Calculated properties

At the SevenNet-0 (machine-learned potential) level, Cu₂HgTiS₂Se₂ (Fmm2, No. 42) shows an atomic volume of 22 Å³/atom.
According to SevenNet-l3i5 (machine-learned potential), TiInBr₆ (R3̄, No. 148) has an atomic volume of 30 Å³/atom.
According to PBEsol, Cd3In2Al (Cmmm) (-3.6% biaxial strain in the (001) plane) has an atomic volume of 22 Å³/atom.
According to PBEsol, Ta₈Ni₃Pt (P422, No. 89) has an atomic volume of 16 Å³/atom.
At the PBEsol level, Sc₂HfZr₃Al₆ (C2, No. 5) (remark: doubtful: it relaxed to a cell whose proportions differ from the given one's by over 8%) shows an atomic volume of 19 Å³/atom.
At the HSE12s level, CeFeGa₂ (Cmcm, No. 63) (remark: doubtful: it relaxed to a cell whose proportions differ from the given one's by over 8%) shows an atomic volume of 18 Å³/atom.
According to PBEsol, Ta6W (C2/m) (+1.5% biaxial strain in the (010) plane) has an atomic volume of 18 Å³/atom.
As measured, C6H8O5 (P2/c) at ambient pressure has a volume of 8.54 Å³/atom (203 K, diffraction). At the r2SCAN+D3(BJ) level, C₆H₈O₅ (P2/c, No. 13) (2 GPa) shows an atomic volume of 7 Å³/atom.
At the PBEsol level, Cu₆Sn (R3̄m, No. 166) shows an atomic volume of 13 Å³/atom.
According to r2SCAN, La6SbBi5 (C2/m) (-0.75% uniaxial strain along [100]) has an atomic volume of 36 Å³/atom.
According to r2SCAN, InFeTa2O8 (Cm) has an atomic volume of 14 Å³/atom.
According to WC, Pt₂VTeSe₅ (Cm, No. 8) has an atomic volume of 21 Å³/atom.
At the r2SCAN level, MnAl2PbO6 (R3) (remark: not the ground state) shows an atomic volume of 10 Å³/atom.
According to WC, CaSn₂S₃ (P3̄m1, No. 164) has an atomic volume of 24 Å³/atom.
According to WC, Ba₅As₂OSe (P4/mmm, No. 123) has an atomic volume of 34 Å³/atom.
At the r2SCAN level, KBa₂O₆I (R3̄, No. 148) (uniaxially strained by -0.8% along [112̄0]) shows an atomic volume of 16 Å³/atom.